Q: What does LDA give for Cu1 Mn1 Ni2 (space group #65) (uniaxial strain ε = +0.5% along [100])?
A: The lattice constant a is 5.003 Å, the lattice constant b is 6.883 Å, the lattice constant c is 2.453 Å, the density is 9.274 g/cm³, the mean distance to the nearest neighbour is 2.453 Å and the shortest distance from Mn to its first shell of neighbours is 2.453 Å.

Task: estimate the r2SCAN+D3(BJ) result for Mo1 S8 Ta2 W1 (space group #25) (biaxial ε∥ = -2%, (010) plane).
Answer: lattice constant a 3.188 Å, lattice constant b 12.28 Å, lattice constant c 5.533 Å, density 6.888 g/cm³, mean distance to the nearest neighbour 2.409 Å and shortest distance from S to its first shell of neighbours 2.404 Å

Q: What does rVV10 give for Mo1 Re1 Te4 (space group #187) (external pressure of 4 GPa)?
A: The lattice constant a is 3.570 Å, the lattice constant c is 13.38 Å, the density is 8.907 g/cm³, the mean distance to the nearest neighbour is 2.730 Å, the shortest distance from Mo to its first shell of neighbours is 2.748 Å and the longest distance from Mo to its first shell of neighbours is 2.748 Å.

Task: estimate the GGA-PBE result for ordered W0.375Mo0.625N (space group #8) (biaxial ε∥ = +1%, (001) plane).
Answer: lattice constant a 10.05 Å, lattice constant b 5.805 Å, lattice constant c 5.667 Å, density 11.49 g/cm³, mean distance to the nearest neighbour 2.168 Å and shortest distance from W to its first shell of neighbours 2.142 Å

Task: estimate the GGA-PBEsol result for Al3 Cu1 (space group #139).
Answer: lattice constant a 3.897 Å, lattice constant c 7.794 Å, density 4.054 g/cm³ and mean distance to the nearest neighbour 2.756 Å

Task: estimate the r²SCAN result for ordered W0.25Mo0.75 (space group #10) (uniaxial strain ε = -2.4% along [001]).
Answer: lattice constant a 2.759 Å, lattice constant b 4.501 Å, lattice constant c 5.108 Å, density 12.54 g/cm³, mean distance to the nearest neighbour 2.682 Å and shortest distance from W to its first shell of neighbours 2.684 Å

Q: What does PBE+U give for CsFeNb2O7 (space group Pmc21)?
A: The lattice constant a is 11.34 Å, the lattice constant b is 5.205 Å and the lattice constant c is 5.385 Å.

Task: estimate the GGA-PBEsol result for Al1 O3 Y1 (space group #167) (external pressure of 2.5 GPa).
Answer: lattice constant a 5.237 Å, lattice constant c 12.54 Å, density 5.483 g/cm³ and mean distance to the nearest neighbour 1.948 Å
When Al1 O3 Y1 (orthorhombic, Pnma) is measured, the density is 5.35 g/cm³ (single crystal, undoped).

Task: estimate the GGA-PBE result for Ge1 Sb1 Sc1 Te4 (space group #22).
Answer: lattice constant a 8.520 Å, lattice constant b 8.526 Å, lattice constant c 11.95 Å, density 5.737 g/cm³ and mean distance to the nearest neighbour 2.967 Å

Q: What does GGA-PBE give for Co2 Ni1 P2 Rh1 (space group #189) (external pressure of 10 GPa)?
A: The lattice constant a is 5.986 Å, the lattice constant c is 6.467 Å, the density is 8.474 g/cm³, the mean distance to the nearest neighbour is 2.252 Å, the shortest distance from Co to its first shell of neighbours is 2.330 Å and the longest distance from Co to its first shell of neighbours is 2.865 Å.

Task: estimate the GGA-PBEsol result for Li2Pt7Pd7 (space group C2).
Answer: lattice constant a 9.458 Å, lattice constant b 5.445 Å, lattice constant c 9.441 Å, density 15.37 g/cm³, mean distance to the nearest neighbour 2.703 Å and β of the conventional cell 109.3 °

Q: What does GGA-PBE give for tetragonal PbTiO3 (space group P4mm)?
A: The lattice constant a is 3.837 Å, the lattice constant c is 4.766 Å, the density is 7.172 g/cm³, the mean distance to the nearest neighbour is 1.990 Å, the shortest distance from Ti to its first shell of neighbours is 1.743 Å and the longest distance from Ti to its first shell of neighbours is 1.743 Å.
Experimentally, PbTiO3 (P4mm) has a = 3.9, c = 4.142 Å (tetragonal perovskite, 298 K, X-ray powder diffraction) and a density of 7.94 g/cm³.

Q: What does PBE+D3(BJ) give for ordered Hf0.75Ti0.25Te2 (space group #10) (biaxial ε∥ = +1.5%, (001) plane)?
A: The lattice constant a is 6.760 Å, the lattice constant b is 3.893 Å, the lattice constant c is 12.87 Å, the density is 7.867 g/cm³, the mean distance to the nearest neighbour is 2.838 Å and the shortest distance from Ti to its first shell of neighbours is 2.793 Å.

Task: estimate the GGA-PBEsol result for C3 Ge1 Sn4 (space group #156) (biaxial ε∥ = +0.75%, (11-20) plane).
Answer: lattice constant a 3.683 Å, lattice constant c 12.78 Å, density 6.498 g/cm³, mean distance to the nearest neighbour 2.248 Å, shortest distance from C to its first shell of neighbours 2.192 Å and longest distance from C to its first shell of neighbours 2.235 Å

Q: What does GGA-PBE give for Al6As5Sb (space group P3m1) (-0.5% biaxial strain in the (0001) plane)?
A: The lattice constant a is 4.091 Å, the lattice constant c is 20.22 Å, the density is 3.730 g/cm³, the mean distance to the nearest neighbour is 2.494 Å, the shortest distance from As to its first shell of neighbours is 2.479 Å and the longest distance from As to its first shell of neighbours is 2.497 Å.

Q: What does r2SCAN+D3(BJ) give for Bi3 Sb1 Te6 (space group #160)?
A: The lattice constant a is 4.366 Å, the lattice constant c is 62.47 Å, the density is 7.313 g/cm³ and the mean distance to the nearest neighbour is 3.079 Å.

Q: What does GGA-PBE give for Ga1 Si1 Zn2 (space group #225)?
A: The lattice constant a is 6.450 Å, the density is 5.657 g/cm³, the mean distance to the nearest neighbour is 2.793 Å, the shortest distance from Zn to its first shell of neighbours is 2.793 Å and the longest distance from Zn to its first shell of neighbours is 2.793 Å.

Q: What does GGA-PBEsol give for ordered Hf0.4Zr0.6O2 (space group #166) (external pressure of 4 GPa)?
A: The lattice constant a is 3.552 Å, the lattice constant c is 43.51 Å, the density is 8.285 g/cm³, the mean distance to the nearest neighbour is 2.167 Å, the shortest distance from O to its first shell of neighbours is 2.155 Å and the longest distance from O to its first shell of neighbours is 2.194 Å.

Task: estimate the PBE+D3(BJ) result for Hf1 S1 Se1 (space group #164).
Answer: lattice constant a 3.654 Å, lattice constant c 11.85 Å, density 7.019 g/cm³ and mean distance to the nearest neighbour 2.601 Å
In the lab, it shows a = 3.682 Å (CdI2 type).

Q: What does GGA-PBE give for Co2 Mo1 Ru4 W1 (space group #187)?
A: The lattice constant a is 2.733 Å, the lattice constant c is 17.00 Å, the density is 12.11 g/cm³, the mean distance to the nearest neighbour is 2.609 Å, the shortest distance from Co to its first shell of neighbours is 2.570 Å and the longest distance from Co to its first shell of neighbours is 2.733 Å.

Q: What does GGA-PBEsol give for ZnS (space group R3m)?
A: The lattice constant a is 3.786 Å, the lattice constant c is 37.20 Å, the density is 4.204 g/cm³, the mean distance to the nearest neighbour is 2.320 Å and the shortest distance from Zn to another atom is 2.319 Å.
Experiment gives it a = 3.82, c = 37.44 Å (12R). Experiment gives ZnS (phase not stated) a density of 4.1 g/cm³ (Ag-activated, small amount).

Q: What does GGA-PBEsol give for NbTi3O8 (space group C2/m) (-2.4% biaxial strain in the (001) plane)?
A: The lattice constant a is 9.090 Å, the lattice constant b is 5.782 Å, the lattice constant c is 4.795 Å, the density is 4.803 g/cm³, the mean distance to the nearest neighbour is 1.950 Å and the shortest distance from Nb to its first shell of neighbours is 1.978 Å.

Q: What does GGA-PBEsol give for ordered Mg0.75Cd0.25F2 (space group #65) (uniaxial strain ε = +1.5% along [100])?
A: The lattice constant a is 6.797 Å, the lattice constant b is 6.782 Å, the lattice constant c is 6.320 Å, the density is 3.845 g/cm³, the mean distance to the nearest neighbour is 2.026 Å and the shortest distance from Mg to its first shell of neighbours is 1.998 Å.

Task: estimate the LDA result for Pb3SnTi2O9 (space group Cm) (-0.5% uniaxial strain along [010]) (remark: doubtful: the cell may not be fully relaxed).
Answer: lattice constant a 9.814 Å, lattice constant c 6.849 Å, density 8.762 g/cm³, mean distance to the nearest neighbour 2.013 Å, shortest distance from O to its first shell of neighbours 1.808 Å and longest distance from O to its first shell of neighbours 2.100 Å

Q: What does GGA-PBEsol give for ordered Si0.5Ge0.5 (space group #51) (external pressure of 6 GPa)?
A: The lattice constant a is 3.835 Å, the lattice constant b is 3.842 Å, the lattice constant c is 5.421 Å, the density is 4.187 g/cm³ and the mean distance to the nearest neighbour is 2.333 Å.

Task: estimate the GGA-PBEsol result for Ge2 Si4 W3 (space group #42) (uniaxial strain ε = +1.2% along [010]).
Answer: lattice constant a 4.579 Å, lattice constant b 13.92 Å, lattice constant c 7.931 Å, density 10.63 g/cm³, mean distance to the nearest neighbour 2.613 Å and shortest distance from W to its first shell of neighbours 2.614 Å

Task: estimate the GGA-PBE result for Al1 Fe1 La2 O6 (space group #123).
Answer: lattice constant a 5.504 Å, lattice constant c 3.795 Å, density 6.594 g/cm³ and mean distance to the nearest neighbour 2.059 Å

Q: What does GGA-PBEsol give for C2 Co3 Fe3 Pb2 (space group #47) (biaxial ε∥ = +1%, (100) plane)?
A: The lattice constant a is 3.823 Å, the lattice constant b is 3.902 Å, the lattice constant c is 7.812 Å, the density is 11.15 g/cm³, the mean distance to the nearest neighbour is 2.089 Å and the shortest distance from Fe to its first shell of neighbours is 1.911 Å.

Q: What does GGA-PBEsol give for Co1 Mn1 P1 (space group #62) (biaxial ε∥ = -0.5%, (100) plane)?
A: The lattice constant a is 5.799 Å, the lattice constant b is 3.395 Å, the lattice constant c is 6.559 Å, the density is 7.449 g/cm³, the mean distance to the nearest neighbour is 2.222 Å and the shortest distance from P to its first shell of neighbours is 2.149 Å.
Measurements on Co1 Mn1 P1 (Pnma) find a = 5.947, b = 3.504, c = 6.726 Å (diffraction, on the paper's own axes).

Task: estimate the GGA-PBEsol result for hexagonal La2O3 (space group #164) (biaxial ε∥ = -3%, (11-20) plane).
Answer: lattice constant a 3.849 Å, lattice constant c 5.855 Å, density 6.993 g/cm³, mean distance to the nearest neighbour 2.386 Å, shortest distance from La to its first shell of neighbours 2.340 Å and longest distance from La to its first shell of neighbours 2.714 Å
Experiment gives La2O3 (P-3m1 lanthanum oxide) a = 3.937, c = 6.132 Å (powder XRD). Experiment gives unstrained La2O3 (P-3m1) a density of 6.51 g/cm³ (theoretical full density).

Task: estimate the GGA-PBEsol result for stishovite (SiO2) (external pressure of 2 GPa).
Answer: lattice constant a 4.183 Å, lattice constant c 2.680 Å, density 4.256 g/cm³, mean distance to the nearest neighbour 1.766 Å, shortest distance from O to its first shell of neighbours 1.766 Å and longest distance from O to its first shell of neighbours 1.808 Å
Experimentally, SiO2 (stishovite, P42/mnm) at ambient pressure has a = 4.179, c = 2.665 Å (298 K, X-ray diffraction) and a density of 4.3 g/cm³ (approximate).

Q: What does GGA-PBEsol give for In1 N3 Sc2 (space group #164)?
A: The lattice constant a is 3.218 Å, the lattice constant c is 7.769 Å, the density is 5.880 g/cm³ and the mean distance to the nearest neighbour is 2.246 Å.